Calculated properties

formula; space group; functional; V/N [Å^3/atom]; measured
triclinic Fe6MoO12; P1; PBE+U; 11; -
fcc titanium; -; r2SCAN meta-GGA; 17; Ti (P63/mmc): volume = 17.66 Å³/atom (diffraction)